Calculated properties

Q: What does SevenNet-0 (machine-learned potential) give for MnCu2 [Pnma] (remark: doubtful: it relaxed to a cell whose proportions differ from the given one's by over 8%)?
A: The formation energy is 0.16 eV per atom.

Q: What does GFN1-xTB (tight binding) give for a freestanding sheet of Mo2 S3 Se1 (ε = +1.5% along the shortest lattice translation, zero transverse strain)?
A: The hole mass (harmonic mean over directions) is 1.238 m_e, the energy relative to the unstrained cell is 1.770 meV/atom and the uniaxial stress, positive in tension is 1.178 N/m.

Q: What does DFT (PBEsol) give for α-Ga2O3 [#167] (-1% isotropic strain within the (0001) plane)?
A: The strain normal to the (0001) plane is 0.780 %.

Task: estimate the EAM (force field) result for Co1 Fe3 Ni1 Pd1 [#38] (-0.75% uniaxial strain parallel to [001]).
Answer: volume 12.1 Å³ per atom

Task: estimate the DFT (r2SCAN) result for a sheet of CdBr2.
Answer: mean distance to the nearest neighbour 2.798 Å, height between the outermost atoms 3.129 Å, lattice constant a 4.018 Å and mean distance from the Br site to its 3 nearest neighbours 2.798 Å

Task: estimate the DFT (PBE) result for Al2 As1 Sb1 [#160].
Answer: volume 26.7 Å³ per atom

Q: What does DFT-LDA give for Hf1 O4 Zr1 [#59] (+1% uniaxial strain parallel to [100])?
A: The computed smallest direct gap is 4.115 eV.

Task: estimate the DFT (PBE) result for a freestanding sheet of Cd1 Cl6 Ti1 (biaxial in-plane strain ε = +2.4%).
Answer: electron affinity 5.97 eV

Q: What does PBEsol+D3 give for cubic CsSnBr3 [#221]?
A: The bulk modulus is 27 GPa.

Task: estimate the DFT (r2SCAN) result for Fe4 Pt1 [#166] (at the lattice parameters of Fe4Co).
Answer: net magnetic moment 2.31 μB per atom

Q: What does r²SCAN+rVV10 give for 1T-NbTe2 [#164]?
A: The density of states within about 0.2 eV of the Fermi level is 0.642 states/eV per atom and the mean Fermi velocity is 4.472 10⁵ m/s.

Task: estimate the DFT (PBEsol) result for Ga1 In3 P4 [#38] (+0.75% isotropic strain within the (001) plane).
Answer: lattice constant a 4.109 Å, lattice constant b 8.223 Å, lattice constant c 11.45 Å, density 4.618 g/cm³, mean distance to the nearest neighbour 2.458 Å and shortest distance from Ga to its first shell of neighbours 2.395 Å

Q: What does PET-MAD-S 1.6 (machine-learned potential) give for C3 Ge2 Si5 [#44]?
A: The lowest optical phonon at the zone centre (negative if imaginary) is -473.8 cm⁻¹.

Q: What does DFT (PBE) give for Co6 Ti1 W1 [#187]?
A: The density of states within about 0.2 eV of the Fermi level is 0.973 states/eV per atom.

Task: estimate the SCAN result for Cu1 Mn2 Ni1 [#160] (remark: doubtful: it includes the strain energy of another functional's geometry).
Answer: formation energy 0.29 eV per atom

In experiments on unstrained Cu1 Ga1 Se2 (I-42d), the volume is 21.76 Å³/atom (293 K, diffraction).
Task: estimate the DFT (PBEsol) result for Cu1 Ga1 Se2 [#194] (-1.5% isotropic strain within the (0001) plane).
Answer: volume 21.9 Å³ per atom

Q: What does DFT-LDA give for Ga4 P1 [#215]?
A: The formation energy is 0.17 eV per atom.

Task: estimate the WC result for Os2 Re1 Si2 Y1 [#65] (remark: doubtful).
Answer: density of states within about 0.2 eV of the Fermi level 0.719 states/eV per atom

Q: What does HSE06@PBE give for Cd2 Mg1 Se4 Zn1 [#38]?
A: The computed smallest direct gap is 1.973 eV.

Q: What does DFT (PBEsol) give for C1 Cr1 N1 Nb1 [#160] (at the lattice parameters of TiNbCN)?
A: The net magnetic moment is 0.50 μB per atom.

Q: What does PBE+D3 give for cubic LaAlO3 (+1.5% uniaxial strain parallel to [110])?
A: The hole mass (harmonic mean over directions) is 0.913 m_e, the energy relative to the unstrained cell is 2.585 meV/atom and the uniaxial stress, positive in tension is 5.046 GPa.

Task: estimate the PET-MAD-S 1.6 (machine-learned potential) result for CuIn2 [C2/m].
Answer: volume 20.6 Å³ per atom

Q: What does DFT (r2SCAN) give for Cd2SeTe [R3m]?
A: The formation energy is -0.64 eV per atom.

As measured, CaCO3 (R-3c) has a volume of 12.26 Å³/atom (diffraction).
Task: estimate the RPBE result for calcite CaCO3 [R-3c].
Answer: volume 13.2 Å³ per atom